| Compound | Space group | System | measured | Method | Remark | Result |
|---|---|---|---|---|---|---|
| GeBiInTe4 | - | atomically thin sheet | - | DFT-LDA | doubtful | electron affinity 5.23 eV |
| Rb-La-Bi compound RbLaBi | I4/mmm, #139 | - | - | DFT (PBE) | - | volume 44.5 Å³/atom |
| Ru-Co-Sn compound Ru2CoSn | P4_2/mmc, #131 | - | - | DFT (PBEsol) | - | magnetic moment 0.61 μB/atom |
| tantalum niobium phosphide (TaNbP2) | Imm2, #44 | - | - | PET-MAD-S 1.6 (machine-learned potential) | without LO-TO splitting | highest zone-center phonon 367 cm-1 |
| Fe-Pt-Ni compound FePt4Ni3 | P4mm, #99 | - | - | DFT (PBEsol) | - | density of states within about 0.2 eV of the Fermi level 1.154 states/eV per atom; spin polarisation near the Fermi level -48.33 %; largest spin moment on one atom 3.052 μB |
| In2MnSnTe4 | I-42m | +1.6% biaxial strain in the (001) plane | - | MACE-MPA-0 (machine-learned potential) | - | energy relative to the unstrained cell 1.216 meV/atom; mean in-plane stress, positive in tension 0.368 GPa |
| ferroelectric orthorhombic HfO2 | - | +2% uniaxial strain parallel to [100] | - | DFT (PBEsol) | - | hole mass (harmonic mean over directions) 2.071 m_e; energy relative to the unstrained cell 4.313 meV/atom; uniaxial stress, positive in tension 6.219 GPa |
| AgPbAs | P42/mmc | at 3 GPa | - | AM05 | doubtful | density of states within about 0.2 eV of the Fermi level 0.267 states/eV per atom |
| chromium platinum telluride (CrPtTe4) | P2/m, #10 | at p = 2 GPa | - | r2SCAN meta-GGA | - | magnetic moment 0.46 μB/atom |
| titanium tin sulfide (TiSnS4) | Cm, #8 | (100) biaxial strain, ε∥ = -3%, ε⊥ = 0 | - | PBE+D3(BJ) | - | density of states within about 0.4 eV of the Fermi level 0.187 states/eV per atom; energy relative to the unstrained cell 19.90 meV/atom; mean in-plane stress, positive in tension -5.222 GPa |
| 4H-ZnS | P63mc | -2.25% biaxial strain in the (0001) plane, other dimensions held | - | DFT (PBEsol) | - | energy relative to the unstrained cell 12.68 meV/atom; mean in-plane stress, positive in tension -4.647 GPa |
| Rb5CuSe3 | P-62m | +3% biaxial strain in the (11-20) plane, other dimensions held | - | r2SCAN meta-GGA | - | electron effective mass 0.28 m_e |
| lead zirconium niobium oxide (Pb2ZrNbO6) | P4mm, #99 | (001) biaxial strain, ε = +1.2% | - | r2SCAN+rVV10 | - | density of states within about 0.2 eV of the Fermi level 0.261 states/eV per atom |
| Ba2BiSbO6 | R-3 | - | - | r2SCAN meta-GGA | - | calculated smallest direct gap 3.275 eV |
| hafnium titanium vanadium nitride (HfTi2V2N5) | Immm, #71 | [100]–[001] shear strain: +3% | - | SevenNet-l3i5 (machine-learned potential) | - | energy relative to the unstrained cell 3.726 meV/atom; shear stress 4.085 GPa |
| Zr-Ga compound ZrGa3 | I4/mmm, #139 | - | - | DFT (PBEsol) | - | formation energy -0.54 eV/atom |
| cubic CaMnO3 | - | at p = 2.5 GPa | CaMnO3 (perovskite, Pnma) at ambient pressure: ordered moment 2.7 μB (for Mn, 97% of Mn as Mn4+) | WC | - | largest spin moment on one atom 2.300 μB |
| BaAl2SnO6 | P4/mmm | - | - | DFT-LDA | - | calculated band gap 0.00 eV |
| tin germanide (SnGe7) | Amm2, #38 | -1% uniaxial strain parallel to [100] | - | DFT (PBEsol) | - | lattice constant a 4.058 Å; lattice constant b 8.207 Å; lattice constant c 11.65 Å; density 5.367 g/cm³; mean distance to the nearest neighbour 2.481 Å; shortest distance from Sn to its first shell of neighbours 2.571 Å |
| Sb2RuFeO6 | C2/m, #12 | at p = 10 GPa | - | PET-OMat-S (machine-learned potential) | - | volume 11.8 Å³/atom |
| lead ruthenium oxide (PbRuO3) | Pm-3m, #221 | - | - | DFT-LDA | - | density of states within about 0.2 eV of the Fermi level 0.710 states/eV per atom; spin polarisation near the Fermi level 1.95 %; largest spin moment on one atom 0.772 μB |
| cesium platinum chloride (Cs2PtCl6) | Fm-3m, #225 | +1.5% uniaxial strain parallel to [001] | unstrained Cs2PtCl6 (Fm-3m): optical gap 2.16 eV (powder) | GW (G0W0@PBE) | - | calculated smallest direct gap 4.474 eV |
| MgMnSeTe | Pmm2, #25 | - | - | r2SCAN meta-GGA | not the ground state | largest spin moment on one atom 4.334 μB |
| SiO2 | Pna2_1, #33 | +2.4% uniaxial strain parallel to [001] | unstrained SiO2 (amorphous, fused silica): band gap 8.9 eV | mBJ | - | calculated band gap 8.68 eV |
| barium zirconium ruthenium oxide (Ba2ZrRuO6) | P4/mmm, #123 | - | - | SevenNet-0 (machine-learned potential) | - | volume 14.5 Å³/atom |
| niobium tin sulfide (Nb3SnS8) | Imm2, #44 | - | - | PBE+D3(BJ) | - | volume 19.7 Å³/atom |
| HFeSe2 | Pnnm, #58 | - | - | r2SCAN+rVV10 | - | magnetic moment 0.23 μB/atom |
| zirconium hafnium oxide (Zr2HfO6) | I4/mmm, #139 | - | - | r2SCAN meta-GGA | - | formation energy -3.78 eV/atom |
| Mg2SnGeN4 | Pc | - | - | HSE06@PBE | - | calculated band gap 3.00 eV |
| BiSbCl | Cm, #8 | - | - | DFT-LDA | doubtful: it includes the strain energy of another functional's geometry | formation energy -0.39 eV/atom |
| potassium bismuth oxide (KBiO2) | R-3m, #166 | - | - | DFT (PBEsol) | - | lattice constant a 3.575 Å; lattice constant c 18.64 Å; density 6.765 g/cm³; mean distance to the nearest neighbour 2.510 Å |
| eta2-AlCu | C2/m | - | volume 14.03 Å³/atom (diffraction) | EAM (force field) | - | volume 13.4 Å³/atom |